First-principles data

compound; space group; case; theory; result; expt.
V2PtB2; Cmmm; -; r2SCAN meta-GGA; bulk modulus K 261 GPa; -
Cs2SbBr6; Fm-3m; -; HSEsol; "crystallographic density D_x 4.58 g cm⁻³; energy above the lowest-energy combination of other phases -7 meV per atom"; -
gamma-MnSe; -; -; r2SCAN+rVV10; "crystallographic density D_x 4.51 g cm⁻³; energy above the lowest-energy combination of other phases 28 meV per atom; cohesive energy 3.98 eV per atom"; MnSe (Fm-3m): density 5.45 g/cm³, cohesive energy 680 kJ/mol, or 3.52 eV per atom (heats of formation)
NaMgMoF6; P-31c; -; r2SCAN+U; average volume per atom 12.2 A^3/atom; -
TlSbF6; R-3; -; r2SCAN meta-GGA; formation energy per atom -2.48 eV per atom; -
BaLuCuSe3; Cmcm; -; DD-r2SCANH with spin-orbit coupling; calculated band-gap energy 1.99 eV; -
ScZrTaB6; Amm2; -; r2SCAN meta-GGA; formation energy per atom -0.96 eV per atom; -
(H3O)Cl·H2O; Cm; non-spin-polarized; optB86b-vdW; average volume per atom 9.6 A^3/atom; H5ClO2 (P21/c): volume 9.90 Å³/atom (diffraction)
Li5Pd6Pb6; R-3; -; r2SCAN meta-GGA; average volume per atom 19.2 A^3/atom; -
OsAl; P4/nmm; -; r2SCAN meta-GGA; net magnetic moment μ 0.00 μB per atom; -
SiH3Br; Cmc21; -; r2SCAN+rVV10; "crystallographic density D_x 2.17 g cm⁻³; energy above the lowest-energy combination of other phases -10 meV per atom; cohesive energy 2.90 eV per atom"; -
ZrNb2N; P4/nmm; -; r2SCAN meta-GGA; "crystallographic density D_x 7.86 g cm⁻³; energy above the lowest-energy combination of other phases 42 meV per atom; cohesive energy 6.76 eV per atom; density of states at the Fermi energy 0.52 per eV per atom"; -
NaMnF4; P21/c; -; HSE06 hybrid DFT; "calculated smallest direct band-gap energy E_g,dir 4.23 eV; crystallographic density D_x 3.24 g cm⁻³"; -
HfNi3Au2; Cc; non-spin-polarized; r2SCAN meta-GGA; "crystallographic density D_x 14.62 g cm⁻³; cohesive energy 4.87 eV per atom; density of states at the Fermi energy 0.511 per eV per atom"; -
BaAgAl2Sn; P4/nmm; -; r2SCAN meta-GGA; net magnetic moment μ 0.00 μB per atom; -
Li3RuO3; P1; -; r2SCAN meta-GGA; "crystallographic density D_x 4.66 g cm⁻³; energy above the lowest-energy combination of other phases 107 meV per atom; cohesive energy 4.44 eV per atom"; -
KSbS3; Amm2; -; r2SCAN+rVV10; average volume per atom 29.5 A^3/atom; -
tolbachite (CuCl2); -; -; r2SCAN meta-GGA; "max. atomic moment 0.57 Bohr magnetons; net magnetization 0.00 T; E(lowest non-FM order) − E(FM) -10.7 meV per magnetic atom"; ordered moment 0.5 μB (monoclinic layered, for Cu, 2 K, neutron powder diffraction)
Mg2Zn3Si; P63/mmc; -; r2SCAN meta-GGA; formation energy per atom -0.03 eV per atom; -
Cs3Tl2Cl5; P4/mmm; -; HSE06 hybrid DFT; calculated smallest direct band-gap energy E_g,dir 4.02 eV; -
Mn5Co3Si2; I41md; -; r2SCAN+rVV10; "max. atomic moment 3.36 Bohr magnetons; net magnetization 0.00 T; abs(P(E_F)) 0.0 %"; -
LiB; Pn-3m; -; r2SCAN meta-GGA; average volume per atom 9.7 A^3/atom; -
RbCoO2; Cmcm; -; r2SCAN meta-GGA; "crystallographic density D_x 3.75 g cm⁻³; energy above the lowest-energy combination of other phases 13 meV per atom; cohesive energy 4.22 eV per atom"; RbCoO2 (orthorhombic, Pbca): density 4.46 g/cm³ (powder, directly measured, not X-ray density)
NaTcO4; I-42m; -; r2SCAN meta-GGA; calculated band-gap energy 3.20 eV; -
LiPd; Cmmm; -; r2SCAN meta-GGA; average volume per atom 13.8 A^3/atom; LiPd (P-6m2): volume 13.85 Å³/atom (diffraction)
orthorhombic CsPbCl3; Pnma; -; an optimally tuned hybrid with spin-orbit coupling; calculated band-gap energy 3.08 eV; -
BiMnO3; C2/c; -; r2SCAN meta-GGA; average volume per atom 12.2 A^3/atom; -
GdRhBi; P-62m; -; r2SCAN meta-GGA; "crystallographic density D_x 11.49 g cm⁻³; energy above the lowest-energy combination of other phases -23 meV per atom; cohesive energy 4.71 eV per atom; density of states at the Fermi energy 0.49 per eV per atom"; -
TiVO3; R3c; -; r2SCAN+U; weak magnetic polarization (μ0M) 4.7 mT; -
RbNa2CrO4; I-42m; -; r2SCAN+U; net magnetic moment μ 0.00 μB per atom; -
Lu2Ni15Zn2; R-3m; -; r2SCAN meta-GGA; "G-modulus 78 GPa; Young's modulus (Y) 203 GPa"; -
MgCu3Au6; P4/mmm; -; r2SCAN meta-GGA; average volume per atom 15.6 A^3/atom; -